DFT results

LDA gives the (11-20) surface of RbMoTeO6 in P312 (10.7 Å film) (remark: doubtful: it includes the strain energy of another functional's geometry) a surface energy σ of 0.26 J m-2.
vdW-DF-C09 predicts that a neutral vacancy on the Zr sublattice (site 3 of 3) in zirconium gallium nitride (Zr$_{10}$Ga$_{6}$N) in P-31m (pure-element reservoirs, 34-atom supercell) (remark: doubtful: it includes the strain energy of another functional's geometry) has a defect formation enthalpy ΔH$_{f}$ of 4.04 eV.
PBEsol gives a (11-20)-oriented surface of sodium cadmium arsenide (Na$_{4}$CdAs$_{2}$) in R-3m (5.1-Å-thick slab) a surface energy σ of 0.33 J m-2.
HSE06 gives delafossite ScCuO2 in R-3m a cell parameter a of 3.230 angstrom, a c of 17.11 angstrom, a crystallographic density D$_{x}$ of 4.529 g/cm^3, an average nearest-neighbor distance of 1.908 angstrom and an average distance d$_{avg}$ from Cu to the 2 nearest atoms of 1.837 angstrom. Experimentally, ScCuO2 (R-3m) has a = 3.223, c = 17.071 Å (3-layer polytype, powder X-ray diffraction).
PBEsol predicts that the (110) surface of FeZn2 in I4/mmm (7.3 Å film) has a surface energy σ of 1.64 J m-2.
PBEsol predicts that a (010)-oriented surface of Zr$_{6}$IrCu$_{5}$ intermetallic in Cmmm (13.6-Å-thick slab) has an electron work function of 3.74 eV.
PBEsol gives L12 TiIr3 in Pm-3m a volume per atom of 14.1 Å3/atom. Measurements on it find a volume of 14.36 Å³/atom (diffraction).
r2SCAN predicts that Pd4CuNiIn6 in I4/mmm has a crystallographic density D$_{x}$ of 10.12 g/cm^3, an average nearest-neighbor distance of 2.785 angstrom, a cell parameter a of 4.593 angstrom, a c of 19.23 angstrom, an average distance d$_{avg}$ from Cu to the 14 nearest atoms of 2.959 angstrom and an average distance d$_{avg}$ from Ni to the 14 nearest atoms of 2.953 angstrom.